At the HSE06@PBE level, an atomically thin sheet of monoclinic In₂GaSe₃ [Cm] (2 ML) shows a calculated VBM–CBM gap of 1.7 eV.
According to r2SCAN, monoclinic GaSb₃SeTe₅ [Pm] (remark: doubtful: so small a gap may close between the k-points) has a calculated VBM–CBM gap of 0.0 eV.
According to PBE0@PBE, an atomically thin sheet of orthorhombic WMoS₄ [Pmma] (2 ML) has a calculated VBM–CBM gap of 2.5 eV. In experiments on WMoS4 (alloy, P63/mmc), the optical gap is 1.87 eV (1 layer, reflectance contrast at room temperature).
According to PBE, the (112̄0) facet of rhombohedral PbSiGe₂ [R3m] (film thickness 6.3 Å) has a calculated VBM–CBM gap of 0.0 eV.
At the HSE06 level, the (001) facet of rock-salt calcium monotelluride (film thickness 12.6 Å) shows a calculated VBM–CBM gap of 2.5 eV. In experiments on bulk CaTe (Fm-3m), the optical gap is 4.1 eV.
According to PBEsol, rhombohedral Na₂TaNbO₆ [R3] has a calculated VBM–CBM gap of 2.6 eV.
At the GW (G0W0 from PBE) level, triclinic HfZrTi₂O₈ [P1] shows a calculated VBM–CBM gap of 4.7 eV.
At the PBE0+D3(BJ)-ATM level, the (112̄0) facet of rhombohedral indium gallium zinc oxide [R3m] (film thickness 8.2 Å) shows a calculated VBM–CBM gap of 3.8 eV. In experiments on bulk InGaZnO4 (R-3m), the band gap is 3.27 eV (powder, optical gap).
According to PBEsol, the (0001) facet of alpha-quartz silicon dioxide [P3₂21] (film thickness 7.3 Å) has a calculated VBM–CBM gap of 3.6 eV. Experimentally, bulk SiO2 (hexagonal, P3121) has a band gap of 8.9 eV (direct).
According to revPBE+D3(BJ), InGaPAs [R3m] has a calculated VBM–CBM gap of 0.3 eV.
At the PBE+D3(BJ) level, the (100) facet of tetragonal aluminum orthophosphate [I4̄] (film thickness 10.1 Å) shows a calculated VBM–CBM gap of 3.9 eV. Experimentally, bulk AlPO4 (phase not stated) has an optical gap of 8.1 eV.
According to r²SCAN+D3(BJ), orthorhombic TiMoWReS₈ [Pmm2] has a calculated VBM–CBM gap of 0.0 eV.
According to LDA, the (112̄0) facet of rhombohedral Mg₄SSe₃ [R3m] (film thickness 6.2 Å) has a calculated VBM–CBM gap of 2.6 eV.
At the PBEsol level, a slab cut parallel to the (100) plane of barium hydride chloride (about 9 Å thick, with calcium in place of the outermost barium) shows a calculated VBM–CBM gap of 3.8 eV.
According to HSEsol, the (001) facet of monoclinic zirconium oxide (film thickness 5.3 Å) (remark: doubtful: the cells may differ in a second way, such as a distortion that only some of them made, so their differences needn't come from the stated change) has a calculated VBM–CBM gap of 5.4 eV. In the lab, bulk ZrO2 (P21/c) shows a band gap of 5.5 eV.
According to LDA, an atomically thin sheet of monoclinic ReWS₄ [Pm] (1L nanosheet) has a calculated VBM–CBM gap of 0.0 eV.
At the HSE06@PBE level, Si3GeO8 [P-4m2] shows a calculated VBM–CBM gap of 6.7 eV.
According to PBE+D3, rock-salt lithium fluoride has a calculated VBM–CBM gap of 9.1 eV. In experiments on it, the band gap is 13.6 eV (direct).
According to HSE06@PBE, ilmenite-type LN has a calculated VBM–CBM gap of 5.8 eV. Experiment gives LiNbO3 (trigonal, R3c) a band gap of 4.0 eV.
According to PBEsol, the (100) surface of CsAgF3 [I4/mcm] (12.6 Å film) has a calculated VBM–CBM gap of 0.0 eV.
According to revPBE, monoclinic SnGe₅N₈ [Pm] has a calculated VBM–CBM gap of 1.6 eV.
At the PBE level, GaAlN2 [R-3m] shows a calculated VBM–CBM gap of 2.2 eV.
At the HSE06@PBE level, monoclinic MoSeTe [Cm] shows a calculated VBM–CBM gap of 1.1 eV.
At the PBE level, tetragonal Mg₂LiNi₃In₂ [P4̄m2] shows a calculated VBM–CBM gap of 0.0 eV.
According to rev-vdW-DF2+U, the (100) facet of orthorhombic TiIrO₄ [Cmmm] (film thickness 12.8 Å) has a calculated VBM–CBM gap of 0.0 eV.
According to HSEsol, rhombohedral carbon [R3̄m] has a calculated VBM–CBM gap of 0.0 eV. In the lab, C (diamond, Fd-3m) shows a band gap of 5.47 eV (300 K).
At the HSE06@PBE level, zinc-blende SiGe shows a calculated VBM–CBM gap of 1.1 eV. Experiment gives Si0.5Ge0.5 (alloy, amorphous) an optical gap of 1.43 eV (film, hydrogenated a-Si,Ge:H, about 50 at.% Ge, magnetron sputtered, Tauc plot).
At the r2SCAN level, the (110) facet of orthorhombic Ta₂GaAl [Pmmm] (film thickness 11.6 Å) shows a calculated VBM–CBM gap of 0.0 eV.
According to PBEsol, a slab cut parallel to the (110) plane of gallium(III) phosphide (about 12 Å thick, with nitrogen in place of the outermost phosphorus) has a calculated VBM–CBM gap of 0.0 eV.
At the GLLB-SC level, the (110) surface of 3C-SiC [F-43m] (15.4 Å film, hydrogen-capped) shows a calculated VBM–CBM gap of 2.9 eV. In experiments on bulk SiC (cubic 3C zincblende, F-43m), the band gap is 2.4 eV.
At the HSE06@PBE level, orthorhombic WMoSe₄ [Pmma] shows a calculated VBM–CBM gap of 1.2 eV. When Mo0.5W0.5Se2 (monolayer, P63/mmc) is measured, the optical gap is 1.57 eV (monolayer, 300 K, photoluminescence).
At the LDA level, the (10-10) surface of MgPdO2 [R-3m] (3.5 Å film) shows a calculated VBM–CBM gap of 0.0 eV.